According to DFT (r2SCAN), rhombohedral Al3As3GaP [R3m] has a calculated smallest direct gap of 1.739 eV.

At the DFT (r2SCAN) level, rhombohedral Bi2In5PSb2 [R3m] (using the Ga5PBi2Sb2 cell parameters) (remark: without LO-TO splitting) shows a highest zone-center phonon frequency of 352 cm⁻¹.

According to DFT (r2SCAN), monoclinic CaPbSr2Te4 [P2/m] (remark: without LO-TO splitting) has a highest zone-center phonon frequency of 174 cm⁻¹.

At the DFT (LDA) level, Ag2TaNb5O16 [P1] shows a calculated band gap of 1.62 eV.

According to vdW-DF-cx, tetragonal Cu3Zr2 [P4/nmm] (remark: doubtful: it includes the strain energy of another functional's geometry) has a formation energy of -0.12 eV per atom.

At the MACE-MPA-0+D3(BJ) (machine-learned potential) level, orthorhombic Al2NbO8Ta [Immm] shows an elastic Debye temperature of 647.4 K.

According to DFT (r2SCAN), rhombohedral Ga2N5Sc3 [R3m] (using the Ga2Al3N5 cell parameters) has a calculated band gap of 3.32 eV.

At the r2SCAN+SOC level, LuCu4In [F-43m] (+3.6% biaxial strain in the (001) plane, other dimensions held) shows a density of states within about 0.2 eV of the Fermi level of 0.116 states/eV per atom, an energy relative to the unstrained cell of 30.26 meV/atom and a mean in-plane stress, positive in tension of 8.200 GPa.

According to DFT (r2SCAN), Ti6Nb2Pd3Pt [I4mm] has a calculated band gap of 0.00 eV.

According to DFT (r2SCAN), tetragonal Hf2Mn [I4/mmm] (remark: without LO-TO splitting) has a highest zone-center phonon frequency of 202 cm⁻¹.

According to DFT (PBEsol), tetragonal Ga2Se5 [I4/m] has an elastic Debye temperature of 239.8 K.

At the DFT (r2SCAN) level, hexagonal Mg6SSe5 [P-62m] shows a formation energy of -1.48 eV per atom.

According to DFT (r2SCAN), KAgC2N2 [C2/m] has a highest zone-centre vibration of the computed cell of 2213 cm⁻¹.

At the BLYP level, rhombohedral AlB2GaN4 [R3m] (-1% (0001) biaxial strain) shows a calculated band gap of 2.91 eV.

According to SOGGA, HfNi [P4/nmm] has a density of states within about 0.2 eV of the Fermi level of 1.149 states/eV per atom and a mean Fermi velocity of 2.008 10⁵ m/s.

At the optB88-vdW level, monoclinic GeSe4Sn [C2/m] (+0.75% (100) biaxial strain) shows a lowest optical phonon at the zone centre (negative if imaginary) of 57.53 cm⁻¹.

According to SevenNet-0 (machine-learned potential), TiTe3 [P4/mmm] has a lowest optical phonon at the zone centre (negative if imaginary) of -37.18 cm⁻¹.

According to hybrid DFT (HSE06), tetragonal CaSrZn [P4/nmm] has a density of states within about 0.2 eV of the Fermi level of 0.861 states/eV per atom.

At the DFT (r2SCAN) level, monoclinic GaLuNb2O8 [Cm] shows a static dielectric constant of 19.4.

At the r2SCAN+rVV10 level, tetragonal AsGa4NP2 [I-42m] ([110], [001] shear strain component = +5.4%) shows an energy relative to the unstrained cell of 13.65 meV/atom and a shear stress of 4.503 GPa.

According to AM05, CdInGaSe2Te2 [C2] (+1.2% uniaxial strain along [001]) has a volume of 31.1 Å³ per atom.

According to DFT (PBEsol), tetragonal CuFr5O2Se [P4/mmm] has a shear modulus (Hill average) of 6.90 GPa, a Young's modulus (Hill average) of 18.66 GPa, an elastic constant C11 of 35.91 GPa, an elastic constant C12 of 9.23 GPa and an elastic constant C13 of 15.24 GPa.

According to DFT (PBEsol), monoclinic LaNa2S3ScSe [Pm] (+2% (010) biaxial strain) has an energy relative to the unstrained cell of 5.019 meV/atom and a mean in-plane stress, positive in tension of 1.699 GPa.

At the r2SCAN+D3(BJ) level, monoclinic Br7IMg2Nb2 [Cm] shows a formation energy of -1.30 eV per atom.

At the HSE06+D3(BJ) level, monoclinic Bi2CaO4 [C2/m] shows a volume of 16.2 Å³ per atom.

At the hybrid DFT (HSE06) level, trigonal AuNi3Sn2 [P-3m1] shows a calculated band gap of 0.00 eV.

At the WC level, tetragonal AlNbO6Pb2 [I4/m] (remark: doubtful) shows a hole mass (harmonic mean over directions) of 0.412 m_e.

At the PET-OMAD-S (machine-learned potential) level, chalcopyrite beryllium silicon nitride shows a bulk modulus of 223 GPa.

At the PET-OMat-S (machine-learned potential) level, hexagonal Al3Cu2Y [P6/mmm] shows a lowest optical phonon at the zone centre (negative if imaginary) of 124.0 cm⁻¹.

At the PBEsol+DMFT level, CSnV2 MAX phase [P63/mmc] shows a largest lasting moment of a d shell in the paramagnet of 0.208 μB, a largest instantaneous moment of a d shell of 1.820 μB and a mass enhancement of the quasiparticles of 1.262.

At the hybrid DFT (HSE06) level, orthorhombic Ga2InN6Sc3 [Pmmm] shows a formation energy of -0.99 eV per atom.

Experimentally, unstrained ZnO (P63mc) has a volume of 11.80 Å³/atom (diffraction). According to DFT (PBEsol), rock-salt ZnO [Fm-3m] (-1.5% uniaxial strain along [111]) has a volume of 9.7 Å³ per atom.